Simulation summary

Compound	Symmetry	System	Method	Remark	Volume [Å3/atom]	lab value
NiPt7	P2/m	-	MEAM (force field)	-	15	-
Ge2Si3	C2/m	-	DFT-PBE	-	22	-
CMoNTi	R3m	-	DFT-PBE	-	10	-
AlGaP2	R3m	-	DFT (LDA)	-	20	-
SnSi3CGe3	Cm	-1.5% biaxial strain in the (001) plane	GFN1-xTB (tight binding)	-	20	-
Al3GaO6	Cm	+4.5% biaxial strain in the (010) plane	DFT-PBE	-	11	-
MgCoNi2C	P4/mmm	-	SevenNet-0 (machine-learned potential)	-	11	-
CdPb2Sn3Te6	P4/mmm	under uniaxial strain of +1% in the [110] direction	MACE-MPA-0 (machine-learned potential)	-	33	-
Ga2BiI	P-6m2	-	optB88-vdW	-	35	-
FeCuBC	Amm2	-	DFT-PBEsol	not the ground state	8	-
GeO4Si	Cmmm	-	PET-MAD-S 1.6 (machine-learned potential)	-	9	-
Ni2CuAl	P3m1	-	PET-OMat-S (machine-learned potential)	-	12	-
α-magnesium hydride	P4_2/mnm	-	DFT-PBE	-	10	volume 10.27 Å³/atom (diffraction)
AlGa3O6	R3	ε_biax = -0.8% in the (0001) plane	r²SCAN+D4	-	9	-
Cl4MgZn	C2/m	-	PBEsol+D3	-	21	-
Zr2TiSiO8	I-4m2	-	PBE+U	-	12	-
SSeSn3Te	Imm2	-	revPBE	-	30	-
Cu2Ga2SSe3	C2	-	PET-OMat-S (machine-learned potential)	-	22	-
Au5Sn	R32	-	PW91	-	19	volume 17.88 Å³/atom (diffraction)
Ba3NbO7Rh	I4mm	-	DFT-PBEsol	-	15	-
Bi2GeTe4	R-3m	-	rev-vdW-DF2	-	32	volume 29.61 Å³/atom (diffraction)
rock-salt PbTe	Fm-3m	+2% biaxial strain in the (001) plane	WC	-	35	unstrained PbTe (Fm-3m): volume 33.60 Å³/atom (diffraction)
CdHg2Se3	P3m1	-	DFT (LDA)	-	28	-
VSi	F-43m	-	PET-OMat-S (machine-learned potential)	-	21	-
Ca2HfO6Te	C2/m	-	SevenNet-l3i5 (machine-learned potential)	-	14	-
As3Ga5N2	C2	ε_biax = -3% in the (100) plane	DFT-PBEsol	-	17	-
w-BN	P63mc	-	DFT-PBE	-	6	BN (F-43m): volume 5.91 Å³/atom (diffraction)
Br6CaRb2Sn	P4/mmm	-	DFT-PBE	-	39	-
B2La3N3Ni2	I4/mmm	ε_biax = +2.4% in the (001) plane	DFT (LDA)	-	14	unstrained B2La3N3Ni2 (I4/mmm): volume 14.38 Å³/atom (diffraction)
wurtzite GaN	P63mc	-	DFT-PBE	-	12	volume 11.52 Å³/atom (diffraction)
Li3FeN2	Ibam	-	MACE-MPA-0 (machine-learned potential)	-	9	-
PbGeSiO6	P2	-	SevenNet-l3i5 (machine-learned potential)	-	18	-